At the r2SCAN level, β-Sn in I41/amd (-0.8% biaxial strain in the (100) plane) shows a volume of 27 Å³/atom. In experiments on unstrained Sn (I41/amd), the volume is 27.05 Å³/atom (diffraction).
According to PBEsol+U, LaLuCu$_{2}$O$_{2}$Te$_{2}$ in P4mm, No. 99 has an elastic Debye temperature of 239.8 K.
According to revPBE0, chalcopyrite CuGaS$_{2}$ has a computed band gap of 2.9 eV. As measured, it has a band gap of 2.5 eV (chalcopyrite, 298 K, direct).
At the PBE0-1/3 level, 2H-WS2 in P63/mmc shows a computed band gap of 2.6 eV. Measurements on it find a band gap of 1.35 eV (2H, bulk).
At the PBEsol+DMFT level, CrGa$_{2}$S$_{4}$ in P$\bar{3}$m1, No. 164 (-0.75% biaxial strain in the (0001) plane) shows a largest lasting moment of a d shell in the paramagnet of 3.869 μB and a largest instantaneous moment of a d shell of 3.996 μB.
At the r2SCAN level, AuAgIn$_{4}$ in P4/mmm, No. 123 shows a volume of 24 Å³/atom.
At the r2SCAN+D3(BJ) level, PbMnBr$_{2}$I$_{2}$ in C2/m, No. 12 shows a largest spin moment on one atom of 4.601 μB.
At the LAK level, MgTiPdIn in P4mm shows a density of states within about 0.2 eV of the Fermi level of 0.690 states/eV per atom.
According to PBEsol, Y2TaNbSe8 in C2 (remark: without LO-TO splitting) has a highest zone-center phonon of 273 cm-1.
At the r2SCAN level, CoIrGe$_{2}$ in Pmn2$_{1}$, No. 31 (+2% uniaxial strain along [010]) shows a density of states within about 0.2 eV of the Fermi level of 0.681 states/eV per atom, an energy relative to the unstrained cell of 2.440 meV/atom and a uniaxial stress, positive in tension of 2.663 GPa.
At the PET-OMAD-S+D3(BJ) (machine-learned potential) level, CdZn$_{3}$S$_{3}$Te in P3m1, No. 156 (remark: without LO-TO splitting) shows a highest zone-center phonon of 337 cm-1.
According to r2SCAN, Rb$_{4}$GaBr$_{5}$ in I4, No. 79 has a computed smallest direct gap of 4.016 eV.